Simulation summary

| crystal | space group | case | theory | remark | result | experiment |
|---|---|---|---|---|---|---|
| In3P2Sb | I-4m2 | - | PBEsol | - | bulk elastic modulus 57 GPa | - |
| rock-salt strontium oxide | - | (110)-oriented surface, film thickness 7.2 Å | LDA | - | calculated min. direct gap 1.969 eV | bulk SrO (NaCl type, Fm-3m): smallest direct gap = 5.79 eV (single crystal, 2 K, direct gap at X point) |
| AlPb | C2/m | (100) surface, 10.6 Å film | BLYP | - | WF 3.3 eV | - |
| C3GeSi4 | P-43m | neutral antisite Si on the Ge sublattice, pure-element reservoirs, 32-atom supercell | LDA | doubtful: it includes the strain energy of another functional's geometry | ΔE_f -0.2 eV | - |
| CaF2-type cobalt disilicide | - | substitutional Ni impurity at the Co site, site fraction 1/8 | PET-OMat-S (machine-learned potential) | - | energy of substitution 0.0 eV | - |
| Li2MgTl | Fm-3m | (110)-oriented surface, film thickness 7.1 Å | optB86b-vdW | - | WF 3.8 eV | - |
| strontium selenide (SrSe) | I4/mmm | +3% biaxial strain in the (001) plane | HSE06 | - | calculated largest spacing between adjacent energy levels near the Fermi level 3.089 eV; calculated electronic gap between occupied and empty levels 3.089 eV | unstrained SrSe (NaCl type, Fm-3m): band gap = 3.81 eV (single crystal, 2 K, indirect, X conduction band to Gamma valence band) |
| Si8C5Ge3 | P-4 | B substituting for C (site 4 of 4), 1 in 10 | PBE | - | calculated largest spacing between adjacent energy levels near the Fermi level 0.270 eV; calculated electronic gap between occupied and empty levels 0.000 eV | - |
| CdI2-type iridium ditelluride | - | (10-11)-oriented surface, film thickness 8.6 Å | LDA | - | WF 5.0 eV | IrTe2 (P-3m1): work function = 5.3 eV (single crystal, (001) face, 298 K, photoemission secondary-electron edge) |
| Br3ClF2V2 | - | ultrathin sheet | r2SCAN+rVV10 | doubtful | electron affinity 6.1 eV | - |
| CsO6Os2 | I41/amd | - | PBE | - | unit cell dimension a 7.268 Å; cell parameter along the c axis 10.28 Å | - |
| Se4VZr | Pc | (010)-oriented surface, film thickness 6.3 Å | PBEsol | - | WF 5.3 eV | - |
| CdCuHfO6Sn | R3 | - | PBE | doubtful: it includes the strain energy of another functional's geometry | ΔH_mix relative to CuCdSn2O6 (R3) and CuCdHf2O6 (R3) 15.77 meV per atom | - |
| WSiC2 | P3m1 | B substituting for Si (site 1 of 3), 16.7% B | PBEsol | - | average DOS within approximately ±0.4 eV of the Fermi level 0.336 states/eV per atom | - |
| monoclinic sodium hydroxide | - | (010)-oriented surface, film thickness 11.8 Å | HSE06@PBE | - | calculated min. direct gap 4.330 eV | - |
| Ge2Sb2Se5 | Cm | (010) surface, 8.4 Å film | LDA | doubtful: the gap is so narrow that the bands may be crossed or inverted | calculated min. direct gap 0.063 eV | - |
| w-BN | P63mc | Ti substituting for B, 1 in 24 | WC | doubtful | net μ_spin per cell 1 Bohr magnetons | - |
| Al2As2Ga3Sb3 | Cm | (010)-oriented surface, film thickness 6.3 Å | PBEsol | - | mean nearest-neighbor separation 2.515 Å; slab thickness between the outermost nuclei 4.854 Å; minimum atomic pair distance r_min 2.433 Å | - |
| As3Ga2In | P3m1 | neutral antisite Ga on the As sublattice (next to 1 Ga and 3 In), pure-element reservoirs, 24-atom supercell | PBE | doubtful | ΔE_f 1.4 eV | - |
| Sr2Zr2Ir4Ga | C2/m | Hf substituting for Zr, 16.7% Hf | PBE | - | average DOS within approximately ±0.4 eV of the Fermi level 0.592 states/eV per atom | - |
| Ge8PbSi3Sn2 | Cm | - | AM05 | doubtful | average DOS within approximately ±0.4 eV of the Fermi level 0.109 states/eV per atom | - |
| Cd2HgSSe2 | Imm2 | (100)-oriented surface, film thickness 8.5 Å | HSE06@PBE | - | calculated band gap 1.9 eV | - |
| GaGeIn3Te5 | C2 | substitutional Bi impurity at the Te site (site 5 of 5), site fraction 1/15 | rev-vdW-DF2 | - | average DOS within approximately ±0.4 eV of the Fermi level 0.393 states/eV per atom | - |
| Bi2Sb2SeTe5 | Cm | ultrathin sheet, layer count 1 | PET-MAD-S 1.6+D3(BJ) (machine-learned potential) | - | cleavage energy E_cl 0.4 J/m² | - |
| GeO8Si3 | Cmmm | neutral vacant O site (site 3 of 3), pure-element reservoirs, 48-atom supercell | PBE | - | ΔE_f 6.0 eV | - |
| zinc-blende aluminum arsenide | - | (110)-oriented surface, film thickness 18.1 Å | PET-OMAD-S (machine-learned potential) | - | E_surf 0.8 J/m² | - |
| C2MoTi | R-3m | - | PW91 | doubtful: it includes the strain energy of another functional's geometry | E_f -0.5 eV/atom | - |
| TiVO4 | P-421m | - | MACE-MPA-0 (machine-learned potential) | - | atomic volume 11 Å^3/atom | - |
| Al2TeSe | - | sheet | HSE06 | - | calculated largest spacing between adjacent energy levels near the Fermi level 2.380 eV; calculated electronic gap between occupied and empty levels 2.380 eV | - |
| CoNi3Si8 | Cmmm | neutral antisite Si on the Ni sublattice (site 1 of 2), 24-atom supercell | LDA | - | average DOS within approximately ±0.4 eV of the Fermi level 0.280 states/eV per atom | - |
| Al4P2S3 | - | (11-20) film, about 8 Å thick (on the ordered crystal's own axes), with Te for the outermost S | PBE | - | WF 5.4 eV | - |
| nickeline (nickel arsenide) | P63/mmc | (11-20)-oriented surface, film thickness 11.0 Å | PBEsol | - | WF 4.8 eV | - |